formula; space group; system; lab value; functional; remark; result
tin disulfide; P3̄c1, trigonal; -; SnS2 (CdI2 type, P-3m1): smallest direct gap = 2.88 eV (single crystal, forbidden direct transitions, optical absorption); HSE06; -; theoretical least direct gap 2.42 eV
MgNb₂O₄; Cm, monoclinic; -; -; r2SCAN; -; volume 11.2 Å³/atom
Cs2TlSbBr6; Fm-3m; temperature: 300, doping: 18; -; a constant relaxation time in r2SCAN with spin-orbit coupling; -; "Seebeck coefficient with 10¹⁸ electrons per cm³ at 300 K from the bands alone -276 μV/K; Seebeck coefficient with 10¹⁸ holes per cm³ at 300 K from the bands alone 246 μV/K"
TaWB₃; Cmcm, orthorhombic; -; -; PBEsol; -; "density 13.85 g/cm³; states at Fermi level 0.28 per eV per atom"
Na5Sn; F-43m; -; -; r2SCAN; -; "density 2.16 g/cm³; energy above competing phases 182 meV/atom; cohesive energy 1.43 eV/atom; states at Fermi level 0.51 per eV per atom"
Zn₂(NH₂)F₃; C2, monoclinic; -; -; r2SCAN+rVV10; -; net magnetic moment 0.00 μB/atom
LiYbAlF6; P-31c; -; -; r2SCAN; -; net magnetic moment 0.00 μB/atom
Sr₂Se; P4/nmm, tetragonal; -; -; PBE; -; net magnetic moment 0.00 μB/atom
Li2SnGeS4; Cm; -; -; PBEsol; -; formation energy -0.79 eV/atom
HfZrF8; P-42m; temperature: 300; -; PET-MAD, anharmonic (SCPH), static frequency at 300 K, on a structure that the potential relaxed and DFT didn't; -; static frequency of the lowest optical mode at Γ at 300 K by SCPH in a learned potential -18 cm⁻¹
AgBiCdF₆; P6̄, hexagonal; -; -; r2SCAN+rVV10; -; formation energy -2.30 eV/atom
Ca₂Pt; Fm3̄m, cubic; -; -; r2SCAN; -; volume 27.8 Å³/atom
Y₁₀C₄I₁₁; C2/m, monoclinic; -; -; r2SCAN+rVV10; -; formation energy -1.26 eV/atom
CaY₂Te₄; P2/m, monoclinic; -; -; r2SCAN+rVV10, averaged at 300 K; -; mean hole mass 0.54 mₑ
SrHgSn; P6₃mc, hexagonal; -; -; r2SCAN; -; bulk modulus 37 GPa
RbZnP; P6₃/mmc, hexagonal; -; -; r2SCAN+rVV10; -; formation energy -0.55 eV/atom
Rb₃TlF₆; P2₁/c, monoclinic; -; -; r2SCAN; -; "density 4.62 g/cm³; energy above competing phases 8 meV/atom; cohesive energy 3.61 eV/atom"
PdTl₃I; Pm3̄m, cubic; -; -; HSE06 with spin-orbit coupling; -; band gap by HSE06 with spin-orbit coupling 0.00 eV
Sr₂CuCoO₅; I4mm, tetragonal; -; -; r2SCAN; -; volume 12.7 Å³/atom
rock-salt CaTe; Fm-3m; -; optical gap = 4.1 eV; r2SCAN+rVV10; -; theoretical band gap 1.88 eV
PrMgAu2; P63/mmc; -; -; a learned potential, at 300 K with vibrations, on a structure that the potential relaxed and DFT didn't; -; volume at 300 K with vibrations by a learned potential 22.01 Å³ per atom
HgBr2Cl4; P2/m; -; -; PBE; -; theoretical least direct gap 1.15 eV
chalcopyrite CuGaS2; I-42d; -; highest zone-centre phonon = 372 cm⁻¹ (chalcopyrite, Raman spectroscopy); r2SCAN; without LO-TO splitting; highest zone-center phonon frequency 361 cm-1
Pd₂Cu₂Zn₃Sn; R3̄m, rhombohedral; -; -; r2SCAN+rVV10; -; net magnetic moment 0.00 μB/atom
lithium hexafluoroaluminate; R3, rhombohedral; -; Li3AlF6 (Pna21): refractive index = 1.3714; r2SCAN, of the electrons alone, at long wavelengths; -; "refractive index 1.397; birefringence 0.002"
Ba₅Ac₂Nb₁₆O₄₀; P2/m, monoclinic; wavelength: 555, thickness: 200; -; r2SCAN; -; "yellowness b* 3; chroma C* 8; share of sunlight that a flat surface absorbs 69 %; transmittance of daylight through a film 200 nm thick 3 %; width of the hyperbolic range of photon energy 0.00 eV; contrast of the reflectance between polarisations at 555 nm 10 points"
BeGe₂F₆; C2, monoclinic; -; -; r2SCAN+rVV10; -; static dielectric constant 5.5
ThAsSe; P4/nmm, tetragonal; -; -; r2SCAN+rVV10; -; "width of the hyperbolic range of photon energy 1.12 eV; chroma C* 10; lightness L* 58; redness a* 5; yellowness b* -9; least plasma energy over polarisations 1.31 eV"
MoPt2-type VPt2; Immm; -; -; r2SCAN; -; "density 16.79 g/cm³; energy above competing phases -40 meV/atom; cohesive energy 5.96 eV/atom; states at Fermi level 0.55 per eV per atom"
Li₂AgB; P3̄m1, trigonal; -; -; r2SCAN; -; "density 3.95 g/cm³; states at Fermi level 0.22 per eV per atom"
Sr₂Hf(CN₂)₄; Pmna, orthorhombic; -; -; HISS; -; "theoretical band gap by HISS 4.58 eV; theoretical excess of the least direct gap over the band gap by HISS 0.09 eV"
sodium amide; C2/c, monoclinic; -; NaNH2 (Fddd): density = 1.39 g/cm³ (298 K); r2SCAN+D3; -; density 1.67 g/cm³